Q: What does r²SCAN give for tetragonal CsBa4O4 (I4/m, No. 87)?
A: The volume is 26 Å3/atom.

Q: What does r²SCAN give for orthorhombic Co2ScO2(BO3) (Pbam, No. 55) (remark: the magnetic order is undecided)?
A: The maximum local magnetic moment is 2.57 Bohr magnetons, the magnetization is 0.00 T and the ferromagnetic stabilization energy relative to the lowest competing magnetic order is -20 meV per magnetic atom.

Q: What does r²SCAN give for hexagonal LiP3H2 (P6122, No. 178)?
A: The density ρ is 1.61 g/cm3 and the cohesive energy (E_coh) is 2.96 eV/atom.

Task: estimate the r²SCAN result for tetragonal Mn4InAl5 (P4/nmm, No. 129).
Answer: enthalpy of formation -0.2 eV/atom

Task: estimate the r²SCAN+U result for orthorhombic Li2Fe2Mo3O12 (Pbcn, No. 60).
Answer: maximum local magnetic moment 3.42 Bohr magnetons, magnetization 0.00 T and ferromagnetic stabilization energy relative to the lowest competing magnetic order -3 meV per magnetic atom

Q: What does r²SCAN give for the (0001) surface of WPN (P-6m2)?
A: The surface energy is 1.7 J/m^2.

Task: estimate the HSE result for Dion–Jacobson rubidium lanthanum tantalate.
Answer: theoretical E_g 3.9 eV
Measurements on it find a band gap of 3.88 eV (powder, diffuse reflectance).

Task: estimate the DD-RSH-CAM with spin-orbit coupling result for rhombohedral Yb2ScTaO6 (R3, No. 146).
Answer: theoretical E_g 2.6 eV

Task: estimate the r²SCAN result for trigonal TiNbInB3 (P-3m1, No. 164).
Answer: mean surface energy of the equilibrium morphology 1.35 J/m^2, Wulff area fraction of the main facet family 60 %, Wulff shape flatness 3.15, crystal elongation from the Wulff construction 1, sphericity (Wulff construction) 0.74 and 5 nm particle formation energy -0.612 eV/atom

Q: What does r²SCAN+rVV10 give for LiHgZnInS4 (I-4)?
A: The net magnetic moment μ is 0.0 μB per atom.

Q: What does r²SCAN give for a tetragonal Cu3Al(111) slab (I4/mmm, No. 139)?
A: The surface energy is 1.7 J/m^2.

Task: estimate the r²SCAN result for monoclinic calcium peroxide (CaO2) (C2, No. 5) (NM calculation).
Answer: density ρ 3.20 g/cm3 and cohesive energy (E_coh) 4.70 eV/atom
In the lab, CaO2 (I4/mmm) shows a density of 3.23 g/cm³.

Task: estimate the r²SCAN result for tetragonal Sc4Ti2Cu8Be12Zn3 (I4/mmm, No. 139).
Answer: B_0 122 GPa

Q: What does r²SCAN give for rhombohedral Y2NF (R-3m, No. 166)?
A: The volume is 17 Å3/atom.

Q: What does r²SCAN give for orthorhombic CuAl (Pnma, No. 62)?
A: The volume is 13 Å3/atom.
Experiment gives CuAl (C2/m) a volume of 14.03 Å³/atom (diffraction).

Task: estimate the r²SCAN+U result for Ni31MnO32 (Immm).
Answer: B_0 211 GPa

Q: What does the study of doping limits (r²SCAN, against HSE06's band edges) give for ZrCuSiAs-type LaZnAsO (P4/nmm)?
A: The p-type Fermi level limit above E_v is -0.82 eV and the n-type doping limit below the CBM is 0.22 eV.

Q: What does HSE give for monoclinic Na2Sr(O2)2 (C2/m, No. 12)?
A: The theoretical E_g is 4.4 eV.

Task: estimate the GGA-PBEsol result for a hexagonal BaCuGe(10-13) slab (P63/mmc, No. 194).
Answer: vacuum work function 2.8 eV

Task: estimate the r²SCAN result for HfTi2Si6 (Cmcm).
Answer: B_0 133 GPa

Task: estimate the r²SCAN result for orthorhombic GdSn22TaO48 (Cmm2, No. 35) (remark: the magnetic order is undecided).
Answer: net magnetic moment μ 0.1 μB per atom

Task: estimate the r²SCAN result for triclinic K12BaY13BiS25 (P1, No. 1).
Answer: enthalpy of formation -2.1 eV/atom

Q: What does r²SCAN give for NiAs-type PtSb (P63/mmc) (slab: large) (remark: −0.64 eV on another face)?
A: The r²SCAN adsorption energy of CO is -0.89 eV.

Q: What does revTPSS give for orthorhombic OsIrAl3 (Cmcm, No. 63)?
A: The net magnetic moment μ is 0.0 μB per atom.